DFT-PBEsol predicts that Ag$_2$CuAl in Pmm2 has a bulk modulus B of 127 GPa.
RPBE gives PtPdMn4 in R-3m (remark: not the ground state) an average DOS within approximately ±0.2 eV of the Fermi level of 0.802 states/eV per atom, a spin polarization ratio near the Fermi energy of -59.53 % and a largest local spin magnetic moment μ$_{spin}$ of 3.938 μB.
DFT-PBE predicts that BaSrCaMgSi$_2$O$_8$ in P3m1 (-3% [0001] uniaxial strain) (remark: doubtful) has a hole effective mass (harmonic mean over directions) of 2.801 m₀.
HSE06@PBE gives Cd4SeTe3 in P3m1 a calculated smallest valence-to-conduction band gap at the same k-point of 1.022 eV.
DFT-PBEsol predicts that pyrolusite (manganese dioxide) (+2% [001] uniaxial strain) has a mean strain normal to the load axis of -0.580 %.
PET-OMAD-S (machine-learned potential) predicts that Ga$_3$V$_3$N$_8$ in P$\bar{6}$ (+1% equibiaxial strain in (0001)) has a strain energy of 1.959 meV/atom and a mean biaxial stress (tension positive) of 2.432 GPa.
TPSS predicts that HfTeF$_2$ in P4/mmm (remark: without LO-TO splitting) has a top zone-centre optical mode of 432 cm⁻¹.
Experimentally, Si2N2O (Cmc21) has a volume of 11.76 Å³/atom (diffraction). SevenNet-l3i5 (machine-learned potential) gives disilicon dinitride oxide (Si$_2$N$_2$O) in Cmc2$_1$ a cell volume per atom of 12.2 Å³ per atom.
DFT-r2SCAN predicts that AlBAs$_2$ in I2$_1$2$_1$2$_1$ (-2% [001] uniaxial strain) has a calculated smallest valence-to-conduction band gap at the same k-point of 1.000 eV.
PET-OMAD-S (machine-learned potential) predicts that Hf$_6$NbC$_4$N$_3$ in R3m (-2% equibiaxial strain in (11$\bar{2}$0)) has a cell volume per atom of 11.4 Å³ per atom.
PET-OMAD-S+D3(BJ) (machine-learned potential) predicts that WSSe in P$\bar{6}$m2 (P$\bar{6}$m2 ordering, 5% unlike pairs) has a cell volume per atom of 17.7 Å³ per atom.
DFT-PBEsol gives In5Sc3N8 in Cmm2 (+0.75% biaxial strain in the (010) plane) a cell volume per atom of 15.1 Å³ per atom.